Q: What does r2SCANh give for monoclinic Ca2Ge2As3P in C2?
A: The volume per atom is 24.9 Å³ per atom.

Task: estimate the r²SCAN result for CuPtSbS3 in P212121.
Answer: volume per atom 19.7 Å³ per atom

Task: estimate the r²SCAN result for ZrNbAg in P4/nmm.
Answer: volume per atom 19.2 Å³ per atom

Task: estimate the r²SCAN result for PuPb2 in I41/amd.
Answer: volume per atom 28.9 Å³ per atom

Task: estimate the r2SCAN+rVV10 result for monoclinic Dy2O3 in C2/m.
Answer: volume per atom 13.6 Å³ per atom
When Dy2O3 (Ia-3) is measured, the volume is 15.01 Å³/atom (diffraction).

Q: What does r2SCAN+rVV10 give for monoclinic Ca2Er3Te6 in C2/m?
A: The volume per atom is 31.9 Å³ per atom.

Task: estimate the r2SCAN+rVV10 result for ZnTiNb2O8 in P2.
Answer: volume per atom 10.9 Å³ per atom

Q: What does r²SCAN give for NiAs-type MoN in P63/mmc?
A: The volume per atom is 10.0 Å³ per atom.
In the lab, MoN (P63mc) shows a volume of 10.01 Å³/atom (diffraction).

Q: What does r²SCAN give for TbCu3S3 in R-3?
A: The volume per atom is 17.5 Å³ per atom.

Task: estimate the r²SCAN result for tetragonal CeZrSb in I4/mmm.
Answer: volume per atom 27.6 Å³ per atom

Task: estimate the r2SCAN+rVV10 result for monoclinic As2TeS2 in C2/m.
Answer: volume per atom 24.7 Å³ per atom

Task: estimate the r²SCAN result for hexagonal TiS in P-6m2.
Answer: volume per atom 14.9 Å³ per atom
Experiment gives TiS (R-3m) a volume of 14.86 Å³/atom (diffraction).